Calculated properties

At the r²SCAN level, Rb2AgTlI4 in P2/m, no. 10 (in the Rb2KTlI4 lattice) (remark: without LO-TO splitting) shows a top optical phonon of 115 cm-1.
According to PET-OMAD-S (machine-learned potential), Ta2Ti in I4/mmm, no. 139 has a bulk modulus of 146 GPa.
At the r²SCAN level, Y2ScPt6Pd3 in C2/m, no. 12 (-0.75% equibiaxial strain in (010)) (remark: without LO-TO splitting) shows a top optical phonon of 225 cm-1.
According to LDA, Pt3Li2 in P-3m1, no. 164 has an energy of formation of -0.48 eV/atom.
According to r²SCAN, Li3PTeSe3 in Cm has a shortest distance from Te to its first shell of neighbours of 2.461 Å and a longest distance from Te to its first shell of neighbours of 2.955 Å.
At the r²SCAN level, Na2LiRhCl6 in R3, no. 146 (uniaxially strained by +1.6% along [0001]) shows a lowest optical phonon at the zone centre (negative if imaginary) of 67.32 cm⁻¹, a mean electronic relative permittivity of 2.920, a long-wavelength refractive index (mean over directions) of 1.709 and a birefringence (extraordinary less ordinary index) of -0.124.
At the rev-vdW-DF2 level, Y4PNS2 in P2/m, no. 10 shows a volume of 19.7 Å³/atom.
According to LDA, S in C2221 has a volume of 21.8 Å³/atom. Experimentally, S (Fddd) has a volume of 25.76 Å³/atom (298 K, diffraction).
At the r²SCAN level, Sc2SeS2 in Pm shows a mean electron mass of 0.81 m_e.
According to r2SCAN+rVV10, PdSiSO2 in Pmma (at 4 GPa) has a density of states within about 0.2 eV of the Fermi level of 0.035 states/eV per atom.
According to optPBE-vdW, Ga4Te3Se in P3m1 (at 6 GPa) (remark: without LO-TO splitting) has a top optical phonon of 305 cm-1.
According to PET-OMat-S (machine-learned potential), CuAu2Zn in P4mm, no. 99 has a volume of 15.6 Å³/atom.
According to PBE0-1/3+SOC, KBrF2 in P63/mmc (on the lattice of RbBrF2) has a lowest optical phonon at the zone centre (negative if imaginary) of 21.09 cm⁻¹.
According to r²SCAN, SrCdO2 in Pnma, no. 62 has a density of 6.372 g/cm³, a mean distance to the nearest neighbour of 2.318 Å, a lattice constant a of 5.973 Å, a lattice constant b of 3.459 Å, a lattice constant c of 11.71 Å and a mean distance from the Cd site to its 4 nearest neighbours of 2.256 Å.
According to r²SCAN, BaRh2GaAs in I4mm, no. 107 has a lowest optical phonon at the zone centre (negative if imaginary) of 88.42 cm⁻¹.
At the r²SCAN level, Al8AsN7 in F-43m shows a volume of 11.7 Å³/atom.
At the PBEsol level, TaVPt6 in Cmmm, no. 65 shows an energy of mixing from VPt3 and TaPt3 in the I4/mmm structure of 4.533 meV/atom, a Poisson's ratio (Hill average) of 0.307, a longitudinal speed of sound in a polycrystal of 4.820 km/s, a transverse speed of sound in a polycrystal of 2.542 km/s and an elastic Debye temperature of 343.7 K.
At the EV93 level, Al6P3As2Sb in Pmm2 shows a mean electron mass of 0.35 m_e.
At the CAM-B3LYP level, Rb2LaYO4 in P2/m shows a bulk modulus of 79 GPa.
At the HSE06+D3(BJ) level, Ca3Sb2S4Te2 in R-3m, no. 166 (+1.5% equibiaxial strain in (0001)) shows a volume of 25.2 Å³/atom.
At the r2SCAN+D3(BJ)+SOC level, Cd2HgCu2S5 in R3m shows a volume of 21.4 Å³/atom.
At the r2SCAN+rVV10 level, In2TiH6 in C2/m, no. 12 (remark: doubtful) shows a lowest optical phonon at the zone centre (negative if imaginary) of -132.9 cm⁻¹.
According to PET-OMat-S (machine-learned potential), MoRh in P2/m, no. 10 has a lowest optical phonon at the zone centre (negative if imaginary) of 110.4 cm⁻¹.
At the PBEsol level, ordered Cd0.25Zn0.75S in P3m1, no. 156 shows a lowest optical phonon at the zone centre (negative if imaginary) of 42.00 cm⁻¹, a mean lattice thermal conductivity at 300 K of 11.18 W/(m K), a lattice thermal conductivity across the c axis at 300 K of 12.71 W/(m K), a lattice thermal conductivity along the c axis at 300 K of 8.095 W/(m K) and a mean lattice thermal conductivity at 300 K with a single isotope of each element of 11.91 W/(m K).
According to PBEsol, IrAgCuGa in F-43m, no. 216 has an energy of formation of -0.06 eV/atom.
According to vdW-DF, CaTi2Ir3 in P4/mmm, no. 123 has a computed band gap of 0.00 eV.
According to PET-OMAD-S (machine-learned potential), La4Sc2O9 in P3m1, no. 156 (remark: doubtful: it relaxed to a cell whose proportions differ from the given one's by over 8%) has a lowest optical phonon at the zone centre (negative if imaginary) of 38.43 cm⁻¹.
According to PBEsol, LiScC in F-43m (+2% uniaxial strain along [111], other dimensions held) (remark: doubtful) has a static permittivity of 18.9.
According to MS0, RbSrCO3F in P-6m2, no. 187 (+1% equibiaxial strain in (10-10)) has an energy relative to the unstrained cell of 0.672 meV/atom and a mean in-plane stress, positive in tension of 0.903 GPa.
At the PET-OMAD-S (machine-learned potential) level, GaAl3As3Sb in R3m shows an energy of formation of -0.31 eV/atom.
At the PBEsol level, V2BC in Amm2 shows a volume of 8.4 Å³/atom.
At the HSE06 level, ZrSe in P4/nmm, no. 129 (in the ZrS lattice) shows a lowest optical phonon at the zone centre (negative if imaginary) of -84.52 cm⁻¹.